WMoTe4 (No. 187), +1.5% (0001) biaxial strain | rev-vdW-DF2 | strain along the (0001) plane normal -0.769 %
TaPbSe2 (No. 187), under an applied pressure of 2 GPa | revPBE | D(E) averaged from about 0.2 eV below to about 0.2 eV above E_F 0.430 states/eV per atom | Fermi-surface average of v_F 5.017 10⁵ m/s
LuScSi2O7 (No. 5), +1.6% (010) biaxial strain, out-of-plane dimension fixed | MACE-MPA-0 (machine-learned potential) | E_strained − E_unstrained 7.044 meV/atom | average in-plane stress (σ_xx + σ_yy)/2 (tensile > 0) 5.574 GPa
RbNiMn3O8 (No. 12) | r²SCAN | total magnetic moment per atom 0.77 Bohr magnetons per atom
CuCd2GaS4 (No. 121), -1.2% (100) biaxial strain | PBE | E_strained − E_unstrained 1.391 meV/atom | average in-plane stress (σ_xx + σ_yy)/2 (tensile > 0) -0.834 GPa
Ag6BiSbSe6 (No. 146), shear strain of +3% between the [11-20] and [1-100] directions | HSE06@PBE | computed E_gap 1.35 eV
TaHfC2 (No. 12) | PBE | density ρ 13.45 g/cm³ | average nearest-neighbor distance 2.255 Å | a-axis lattice constant 10.69 Å | b 3.224 Å | cell parameter along the c axis 9.106 Å | lattice angle β of the conventional cell 115.2 deg; vs expt.: Ta0.5Hf0.5C (alloy, rock salt, Fm-3m): density = 13.6 g/cm³ (X-ray diffraction)
PbSiF6 (lead hexafluorosilicate) (No. 148) | SevenNet-0 (machine-learned potential) (remark: without LO-TO splitting) | highest Γ-point phonon frequency 640 cm^-1
V2TiC3 (No. 164) | PET-MAD-S 1.6 (machine-learned potential) | VRH shear modulus G 167.3 GPa | Young's modulus (Voigt–Reuss–Hill average) 405.0 GPa | single-crystal elastic constant C11 443.6 GPa | single-crystal elastic constant C12 109.1 GPa | single-crystal elastic constant C13 144.2 GPa | single-crystal elastic constant C33 414.2 GPa
In6PAs5 (No. 156), +2.4% (0001) biaxial strain, out-of-plane dimension fixed | r²SCAN | average nearest-neighbor distance 2.654 Å | distance from phosphorus to the closest atom in its first coordination shell 2.585 Å | maximum distance from P to its first-shell neighbors 2.655 Å
TaWSe2Te2 (No. 156) | PBE+D3(BJ) | D(E) averaged from about 0.2 eV below to about 0.2 eV above E_F 0.544 states/eV per atom
AlSb (aluminum antimonide) (No. 216), -1.6% uniaxial strain parallel to [110] | PBE | density ρ 4.144 g/cm³ | average nearest-neighbor distance 2.679 Å | distance from antimony to the closest atom in its first coordination shell 2.679 Å | maximum distance from Sb to its first-shell neighbors 2.691 Å | mean transverse strain ε_trans 0.388 %; vs expt.: unstrained AlSb (F-43m): density = 4.26 g/cm³ (300 K)
MgZn2O3 (No. 156), +1.5% (0001) biaxial strain, out-of-plane dimension fixed | HSE06@PBE | computed min. direct gap 2.858 eV; vs expt.: MgZn2O3 (alloy, P63mc): band gap = 3.99 eV (film, optical transmission)
CaF2-type cobalt disilicide, under an applied pressure of 15 GPa | LDA (remark: without LO-TO splitting) | highest Γ-point phonon frequency 392 cm^-1
orthorhombic germanium monosulfide (No. 62), +2.4% (100) biaxial strain, out-of-plane dimension fixed | revPBE (remark: doubtful) | hole effective mass (harmonic mean over directions) 0.525 m_0; vs expt.: unstrained GeS (orthorhombic layered, Pnma): hole mass = 1.59 m_e (along b, 77 K, ARPES)
Mo3CB2 (No. 38) | optB88-vdW | computed E_gap 0.00 eV